Crystal & Symmetry & System & Method & Result & experiment \\
\hline
K2LaBrF4 & P4/mmm & - & PBEsol, at 300 K with vibrations & finite-temperature volume V at 300 K (DFT-PBEsol, vibrations included) 20.69 Å^3/atom & - \\
L12 TiPd3 & Pm-3m & - & r2SCAN meta-GGA & formation energy from the elements -0.65 eV per atom & TiPd3 (P63/mmc): formation enthalpy = -260 kJ/mol, or -0.6737 eV/atom (powder, direct synthesis calorimetry) \\
tetragonal Li$_{3}$PdH$_{3}$ & P4/mmm, #123 & - & r2SCAN meta-GGA & mass density 3.30 g cm⁻³; energy above the lowest-energy combination of other phases 8 meV/atom; cohesion energy 2.72 eV per atom; N(E$_{F}$) 0.05 per eV per atom & - \\
cubic Zr$_{6}$PbSn & Pm$\bar{3}$, #200 & - & DFT (PBEsol) & net magnetic moment μ 0.00 μB/atom & - \\
RuCuBe2 & P4/mmm & - & r2SCAN meta-GGA & signed spin polarisation of the current (majority +, minority −) 0.0 %; lowest plasma frequency ω$_{p}$ along any direction 4.84 eV; largest plasma energy ħω_p along any direction 6.35 eV; resistivity–mean free path product 9.8 10⁻¹⁶ Ω m²; resistivity × electron MFP, best axis 8.3 10⁻¹⁶ Ω m²; ρλ figure of merit along the least favorable axis 14.9 10⁻¹⁶ Ω m² & - \\
rhombohedral Th$_{2}$N$_{2}$BrF & R3m, #160 & - & r2SCAN meta-GGA & mass density 8.22 g cm⁻³; cohesion energy 6.58 eV per atom & - \\
tetragonal Cs$_{3}$Nb(O$_{2}$)$_{4}$ & I$\bar{4}$2m, #121 & - & r2SCAN meta-GGA & mass density 4.49 g cm⁻³; energy above the lowest-energy combination of other phases 76 meV/atom; cohesion energy 4.14 eV per atom & - \\
hexagonal LaNiZn & P$\bar{6}$2m, #189 & - & r2SCAN meta-GGA & mass density 7.38 g cm⁻³; energy above the lowest-energy combination of other phases 7 meV/atom; cohesion energy 3.70 eV per atom; N(E$_{F}$) 0.70 per eV per atom & - \\
orthorhombic Cs$_{2}$RbKI$_{4}$ & Pmm2, #25 & - & G0W0 with spin-orbit coupling & calculated band gap 5.91 eV & - \\
Li2MgIn & Fm-3m & - & isotropic Eliashberg theory in PBEsol & isotropic Migdal–Eliashberg critical temperature 0.2 K & - \\
BaCu2Sn2 & C2/m & compare: mixture & DFT (PBEsol) & PBEsol equilibrium volume 23.21 Å^3/atom; E$_{f}$ (PBEsol) -0.374 eV per atom & - \\
NaAuF4 & I4/mcm & - & r2SCAN meta-GGA & calculated band gap 2.59 eV & - \\
tetragonal SrOsB & P4/nmm, #129 & - & r²SCAN+rVV10 & mass density 6.72 g cm⁻³; cohesion energy 5.82 eV per atom & - \\
cubic Rb$_{3}$SbO$_{3}$ & P2$_{1}$3, #198 & - & r2SCAN meta-GGA & cell volume per atom 23.9 Å^3/atom & - \\
hexagonal Mg$_{6}$AuSb$_{2}$ & P6$_{3}$/mcm, #193 & - & r2SCAN meta-GGA & mass density 4.62 g cm⁻³; energy above the lowest-energy combination of other phases 439 meV/atom; cohesion energy 2.13 eV per atom; N(E$_{F}$) 0.43 per eV per atom & - \\
rhombohedral SrZr(BO$_{3}$)$_{2}$ & R$\bar{3}$, #148 & - & r2SCAN meta-GGA & net magnetic moment μ 0.00 μB/atom & - \\